First-principles data

With PBEsol, we obtain for InWO3 (Pm-3m) (-1.5% uniaxial strain along [001]) (remark: without LO-TO splitting) a top optical phonon of 550 cm-1.
Calculations on LiCrS2 (C2/m) (-0.8% biaxial strain in the (001) plane) with PBEsol yield a longest distance from S to its first shell of neighbours of 2.557 Å and a strain normal to the (001) plane of 0.490 %.
With PBEsol, we obtain for Ta3NbO10 (tantalum niobium oxide) (Amm2) (biaxially strained by +0.8% in the (001) plane) an energy relative to the unstrained cell of 0.937 meV/atom and a mean in-plane stress, positive in tension of 1.308 GPa.
With Stillinger-Weber (force field), we obtain for CdZn2S3 (cadmium zinc sulfide) (P3m1) (biaxially strained by +2.4% in the (0001) plane) a volume of 21.9 Å³/atom.
With revTPSS, we obtain for LaYAl2O6 (lanthanum yttrium aluminum oxide) (I-42m) a calculated smallest direct gap of 3.674 eV.
With LDA, we obtain for intermetallic RhCo (Fd-3m) a density of 11.29 g/cm³, a mean distance to the nearest neighbour of 2.562 Å and a lattice constant a of 7.248 Å.
As measured, HfO2 (P21/c) at ambient pressure has a volume of 11.53 Å³/atom (diffraction). Calculations on HfO2 (hafnium oxide) (P4_2/nmc) (at 4 gigapascals) with LDA yield a volume of 10.5 Å³/atom.
With LDA, we obtain for ZnSnO2 (zinc tin oxide) (P4/nmm) (remark: doubtful: it includes the strain energy of another functional's geometry) an energy of formation of -1.43 eV/atom.
Calculations on Fe4Co3Ni (P4/mmm) with EAM (force field) yield a volume of 11.4 Å³/atom.
Calculations on VSi5C6 (P-4m2) (uniaxial strain ε = +1.5% along [001]) with PET-OMAD-S (machine-learned potential) yield an energy relative to the unstrained cell of 2.016 meV/atom and a uniaxial stress, positive in tension of 4.103 GPa.
With PBE, we obtain for AlSb (aluminum antimonide) (Cmcm) a density of states within about 0.4 eV of the Fermi level of 0.324 states/eV per atom.
Calculations on VCrS4 (vanadium chromium sulfide) (P-6m2) with rVV10 yield a volume of 17.3 Å³/atom.
With PBEsol, we obtain for intermetallic Cu2Co3Ni3 (R-3m) (at 20 gigapascals) a density of states within about 0.2 eV of the Fermi level of 1.223 states/eV per atom, a spin polarisation near the Fermi level of -74.81 % and a largest spin moment on one atom of 1.789 μB.
With PBEsol, we obtain for TaWMoSi6 (Cm) (+1.5% shear strain between [100] and [010]) a density of states within about 0.2 eV of the Fermi level of 0.253 states/eV per atom, an energy relative to the unstrained cell of 1.993 meV/atom and a shear stress of 3.094 GPa.
Calculations on GeSiO4 (P2_12_12) with HSE06@PBE yield a calculated band gap of 5.23 eV.
As measured, CdS (phase not stated) has a band gap of 2.4 eV (bulk macrocrystals). With HSE06@PBE, we obtain for CdS (cadmium sulfide) (P6_3mc) a calculated band gap of 2.02 eV.